First-principles data

orthorhombic BiCu2SbS4 (space group Pmn2_1) | r2SCAN+rVV10 | volume: 21 Å³/atom
orthorhombic Ti4N5 (space group Cmcm) | DFT (PBEsol) | bulk modulus: 240 GPa
hexagonal CsPr3CTe3 (space group P6_3/m) | HSE06 hybrid DFT (remark: 4f levels left out) | calculated least direct gap: 0.26 eV
Sc2GeO5 (space group Pnnm) | HSE06 hybrid DFT | volume: 14 Å³/atom; vs experiment: Sc2GeO5 (C2/c): volume 12.69 Å³/atom (diffraction)
Co4Pt23 (space group P-31m) | r2SCAN meta-GGA | shear modulus: 78 GPa | Young's modulus: 213 GPa
rhombohedral GeSe (space group R3m) | DFT (PBEsol) | density: 5.75 g/cm³ | energy above competing phases: 7 meV/atom; vs experiment: GeSe (Pnma): density 5.6 g/cm³
monoclinic Sc2Zr3CoNi4Sn5 (20-1) surface (space group C2) | r2SCAN meta-GGA | work function: 4.0 eV
orthorhombic Y12NbCo35B24 (space group Cmmm) | r2SCAN meta-GGA | energy of formation: -0.4 eV/atom
Ga4SbAs3 (space group P-43m) | r2SCAN+rVV10 | density: 5.42 g/cm³ | energy above competing phases: 29 meV/atom | cohesive energy: 3.37 eV/atom
monoclinic PbCu16Cd8Si7Te8S24 (10-1) surface (space group Cm) | r2SCAN meta-GGA (remark: may be polar) | surface energy: 0.4 J/m2
monoclinic LiSr2Mg2GaN4 (space group P2_1/m) | r2SCAN meta-GGA | energy of formation: -0.8 eV/atom
monoclinic LiLa2NbO6 (space group P2_1/c) | HSE06 hybrid DFT | net moment: 0.0 μB/atom
rhombohedral Sc3Zr6C8 (space group R3) | r2SCAN meta-GGA | energy of formation: -0.9 eV/atom
CoIr2 (space group P-3m1), (0001) surface, slab: large | r2SCAN meta-GGA | adsorption energy of H2O by r2SCAN: -0.29 eV
orthorhombic Mg17OsS18 (space group Pmmm) | r2SCAN+rVV10 | density: 3.16 g/cm³ | energy above competing phases: 67 meV/atom | cohesive energy: 4.19 eV/atom
monoclinic niobium(V) oxide (space group C2) | r2SCAN meta-GGA | energy of formation: -2.8 eV/atom; vs experiment: Nb2O5 (phase not stated): formation enthalpy -455.2 kcal/mol (298 K, combustion calorimetry)
orthorhombic Os2Ga5Si (111) surface (space group Pnnm) | r2SCAN meta-GGA | surface energy: 1.0 J/m2
orthorhombic CsInH4 (space group Pnma) | r2SCAN meta-GGA | net moment: 0.0 μB/atom
orthorhombic K2MgS2 (space group Ibam) | r2SCAN meta-GGA | bulk modulus: 27 GPa
tetragonal V4SiSb2 (space group I4/mcm) | r2SCAN meta-GGA | bulk modulus: 89 GPa
tetragonal CdGa2SiAs4 (space group I-42m) | r2SCAN+rVV10 | energy of formation: -0.3 eV/atom
Mg2Ni2Ta2O9 (space group Pbcn) | r2SCAN+U | Young's modulus: 213 GPa
rhombohedral SnSi2N4 (0001) surface (space group R-3) | r2SCAN meta-GGA | surface energy: 2.2 J/m2
NaTaN2 (space group R3) | HSE06 hybrid DFT | calculated least direct gap: 3.36 eV